Compound	Space group	Case	Theory	Remark	Result	observed
TaNi3Cu3Ga	Pmmm, No. 47	-2.4% strain along the [100] axis, no transverse cell relaxation	PBE+SOC	-	density of states within about 0.2 eV of the Fermi energy 0.991 states/eV per atom	-
cubic AlP	-	-	PBE	-	average high-frequency dielectric constant 8.142; orientationally averaged refractive index in the long-wavelength limit 2.853; birefringence (ne − no) 0.000	electronic permittivity = 7.6 (cubic), refractive index = 3.03 (near band-gap wavelength)
fluorite-type PtSn2	Fm-3m	-	PET-OMat-S (machine-learned potential)	-	average volume per atom 23 Å³ per atom	volume = 22.19 Å³/atom (diffraction)
CoAl	R-3m, No. 166	-	PBE	-	density of states within about 0.2 eV of the Fermi energy 0.855 states/eV per atom; Fermi velocity averaged over the Fermi surface 3.540 10⁵ m/s; DOS spin polarization near EF -34.66 %; largest on-site spin moment 0.729 μB	-
LuGa2AlO6	R3	-	PBE	-	electron effective mass m* 0.33 m_0	-
K4LiGaF8	C2/m	-	PET-MAD-S 1.6 (machine-learned potential)	-	wavenumber of the lowest-lying optical phonon at the Brillouin zone centre (negative if imaginary) 80.59 cm-1	-
Zn3InScO6	R3m, No. 160	-	PBE	-	computed E_gap 1.5 eV	-
TaMoSe4	P-6m2, No. 187	under uniaxial strain of +2.4% in the [1-100] direction	PBE+D3(BJ)	-	a-axis lattice constant 3.408 angstrom; c-axis length 12.62 angstrom; ρ 7.872 g/cc; mean nearest-neighbour (NN) spacing 2.560 angstrom; shortest center-to-vertex distance in the Se coordination polyhedron 2.541 angstrom; longest Se bond length in the first coordination shell 2.598 angstrom	-
NbSbBr	P-6m2, No. 187	biaxially strained by +0.5% in the (0001) plane	rev-vdW-DF2	-	average volume per atom 24 Å³ per atom	-
NbWGeSi3	Amm2, No. 38	biaxially strained by +1.2% in the (100) plane	PET-OMat-S (machine-learned potential)	-	average volume per atom 15 Å³ per atom	-
TiSn2Si3O12	P2, No. 3	biaxially strained by +2% in the (100) plane	r2SCAN	doubtful	hole conductivity effective mass (directional harmonic mean) 5.898 m_0	-
Y2SnSiO7	Cm, No. 8	-	r2SCAN	doubtful	hole conductivity effective mass (directional harmonic mean) 3.881 m_0	-
HfSSe	P2/m	+1.5% biaxial strain in the (100) plane	LDA	-	average volume per atom 23 Å³ per atom	-
Li2VNbO6	R-3, No. 148	keeping the Li2TaNbO6 lattice	HSE06	-	computed Eg (direct) 2.368 eV	-
In4AsN3	P-43m, No. 215	under uniaxial strain of +1.5% in the [001] direction	GFN1-xTB (tight binding)	-	average volume per atom 19 Å³ per atom	-
V3Fe2PbO8	Ama2, No. 40	-	PBE+U	-	average volume per atom 15 Å³ per atom	-
MoO3	-	sheet	LAK	-	IP 8.9 eV	-
GaSe	-	two-dimensional crystal, -2% in-plane biaxial strain	PBEsol	-	IP 6.0 eV	-
AlSi2O6	C222, No. 21	-	MACE-MPA-0 (machine-learned potential)	-	formation energy per atom -2.7 eV/atom	-
Cr3VSi4	R3	-	PBEsol	-	average volume per atom 12 Å³ per atom	-
FeCoSb4	P2/m, No. 10	-	PET-OMat-S (machine-learned potential)	-	average volume per atom 20 Å³ per atom	-
CsAu3O2	P-3m1, No. 164	-	GLLB-SC	-	computed Eg (direct) 3.401 eV	-
hydrophilite (CaCl2)	-	biaxially strained by -2% in the (100) plane	MACE-MPA-0 (machine-learned potential)	-	average volume per atom 29 Å³ per atom	unstrained CaCl2 (Pnnm): volume = 28.09 Å³/atom (diffraction)
Ag2InGaS4	I-4, No. 82	-	PBE+D3(BJ)	-	computed Eg (direct) 0.606 eV	-